DFT results

[GGA-PBEsol] NaCl-type tin monoarsenide: volume = 23.3 Å³/atom
[Stillinger-Weber (force field)] Zn2SSe (P-4m2): volume = 21.5 Å³/atom
[GGA-PBE] Li2CuClBr2 (P3m1): volume = 20.0 Å³/atom
[GGA-PBE] Ni3Bi4 (C2/m), +1% biaxial strain in the (001) plane: volume = 21.7 Å³/atom
[DFT-LDA] W4S3Se5 (P3m1): volume = 18.5 Å³/atom
[PBE+D3(BJ)] SnPtSe4 (P2/m): volume = 22.4 Å³/atom
[rigid-ion Morse (force field)] K2NiF4-type Sr2ZrO4, ε_biax = +0.8% in the (001) plane: volume = 16.0 Å³/atom
[GGA-PBEsol] CoAgSi2 (Pmn2_1), under 6 GPa pressure: volume = 13.2 Å³/atom
[PET-OMAD-S (machine-learned potential)] In7AlAs8 (Pmm2): volume = 27.5 Å³/atom
[PBE+U] AgFeSbO4 (P4322): volume = 13.3 Å³/atom
[GGA-PBE] Bi2MnAlO6 (P4/mmm), under 8 GPa pressure: volume = 10.9 Å³/atom
[GGA-PBE] Ta2CoB2 (P4/mbm): volume = 11.2 Å³/atom
[optB88-vdW] Li2TaVO6 (R3), +1% [0001] uniaxial strain: volume = 10.2 Å³/atom
[PET-OMAD-S (machine-learned potential)] Ga2AlNAs2 (P3m1), ε_biax = -1.5% in the (0001) plane: volume = 18.3 Å³/atom
[PBE+U] Eu2Ag8As (Amm2): volume = 22.5 Å³/atom
[PBE+D3(BJ)] WMo2ReSe8 (Pmm2), ε_biax = +2% in the (010) plane: volume = 20.2 Å³/atom
[SevenNet-0 (machine-learned potential)] Hf2Zr3Ti2N7 (C2/m), -1% uniaxial strain along [001]: volume = 11.3 Å³/atom
[GGA-PBEsol] antimony sesquioxide (Pccn), ε_biax = +4.5% in the (001) plane: volume = 17.6 Å³/atom; vs experimental value: unstrained Sb2O3 (Pccn): volume = 16.56 Å³/atom (diffraction)
[DFT-LDA] Ti2CSe2 (I4/mmm), under 6 GPa pressure: volume = 16.3 Å³/atom
[GGA-PBE] SrPbSn2O6 (Amm2): volume = 14.0 Å³/atom
[SevenNet-l3i5 (machine-learned potential)] BiTaO4 (I-4m2), at 5 GPa: volume = 15.7 Å³/atom; vs experimental value: BiTaO4 (Pnna) at ambient pressure: volume = 13.72 Å³/atom (diffraction)
[r²SCAN] Ta4VN5 (P-6m2), -1.6% biaxial strain in the (0001) plane: volume = 10.1 Å³/atom
[DFT-LDA] tetragonal LaC2 (I4/mmm): volume = 16.1 Å³/atom; vs experimental value: volume = 16.95 Å³/atom (diffraction)
[PET-OMat-S (machine-learned potential)] Li2AuSn (F-43m), under 6 GPa pressure: volume = 16.0 Å³/atom; vs experimental value: Li2AuSn (F-43m) at ambient pressure: volume = 16.68 Å³/atom (diffraction)
[GFN1-xTB (tight binding)] B5N2As3 (Imm2): volume = 10.0 Å³/atom
[GGA-PBEsol] AlB4N3P2 (Cm): volume = 8.7 Å³/atom
[EAM (force field)] Fe2Pt3Pd3 (P4mm), +1.6% biaxial strain in the (001) plane: volume = 14.0 Å³/atom
[GGA-PBE] SrPbTi2O6 (Pmm2): volume = 13.9 Å³/atom
[PET-OMAD-S (machine-learned potential)] MgZnSnO4 (Imma): volume = 11.7 Å³/atom
[GGA-PBE] CoNiAl2 (P4/mmm), -2.4% biaxial strain in the (110) plane: volume = 11.8 Å³/atom
[vdW-DF-cx] copper: volume = 11.5 Å³/atom; vs experimental value: volume = 11.81 Å³/atom (diffraction)
[GGA-PBE] ScY2AlN4 (P-42m): volume = 15.3 Å³/atom